DFT results

| formula | space group | case | measured | functional | remark | result |
|---|---|---|---|---|---|---|
| Ti2SnS2Se4 | P3m1 | - | - | DFT (LDA) | doubtful: it includes the strain energy of another functional's geometry | E_f -0.91 eV per atom |
| HfZr2VN4 | P-6m2 | - | - | PET-MAD-S 1.6 (machine-learned potential) | without LO-TO splitting | highest optical phonon frequency at Γ 683 cm⁻¹ |
| LaRuBiO6 | P312 | - | - | DFT-r2SCAN | without LO-TO splitting | highest optical phonon frequency at Γ 671 cm⁻¹ |
| Ca2RhPt3 | R-3m | +4.5% shear strain between [1-100] and [0001] | - | DFT-HSE06 | - | theoretical E_g 0.00 eV |
| Sc2GaAlN4 | P3m1 | - | - | DFT-PBEsol | - | bulk modulus B_0 164 GPa |
| Na2TlTaSe4 | I-42m | - | - | DFT-HSE06 | - | theoretical minimum direct band gap 2.570 eV |
| Ag3InSnBi | R3 | - | - | DFT-HSE06 | - | volume per atom 22.8 A^3/atom |
| NbSe | P-6m2 | - | - | DFT-PBEsol | - | minimum optical phonon frequency ω_min at the Γ point (imaginary modes negative) 263.1 cm⁻¹ |
| YAgTe2 | P212121 | - | - | MACE-MPA-0+D3(BJ) (machine-learned potential) | - | E_f -0.91 eV per atom |
| D022-TiGa3 | I4/mmm | - | volume 15.67 Å³/atom (diffraction) | PET-OMAD-S (machine-learned potential) | - | volume per atom 15.2 A^3/atom |
| HfCuGa2 | P4/mmm | - | - | DFT-r2SCAN | - | density of electronic states g(E) within roughly 0.2 eV on either side of the Fermi level 0.299 states/eV per atom; Fermi velocity averaged over the Fermi surface 7.163 10⁵ m/s; Drude ħω_p (rms average over x, y and z) 5.380 eV; basal-plane Drude plasma energy ħω_p 5.125 eV; c-axis Drude plasma frequency 5.857 eV; direction-averaged ρλ 14.25 10⁻¹⁶ Ω m² |
| Nb4GePN2 | P-6m2 | - | - | r²SCAN+rVV10 | - | density of electronic states g(E) within roughly 0.2 eV on either side of the Fermi level 0.459 states/eV per atom |
| AsSBr | P21/m | - | - | HSE06+D3 | - | theoretical minimum direct band gap 1.956 eV |
| Ag2GaInS4 | I-4 | - | - | DFT-r2SCAN | - | density 4.768 g/cm³; average nearest-neighbor distance 2.379 angstrom; unit-cell edge length a 5.817 angstrom; c 10.88 angstrom; avg. NN distance at the In site (4 neighbors) 2.478 angstrom |
| CdSiS3 | R-3 | - | - | r²SCAN+D3(BJ) | - | directionally averaged hole effective mass (harmonic mean) 0.656 m_e |
| Ba4SbBiO | I4mm | - | - | SevenNet-0 (machine-learned potential) | - | elastic constant C44 11.20 GPa; Poisson's ratio from the Hill-averaged bulk and shear moduli 0.328; speed of sound (longitudinal, polycrystalline) 2.907 km s⁻¹; transverse sound velocity v_t of the polycrystalline aggregate 1.472 km s⁻¹; Debye temperature from elastic constants 145.8 K |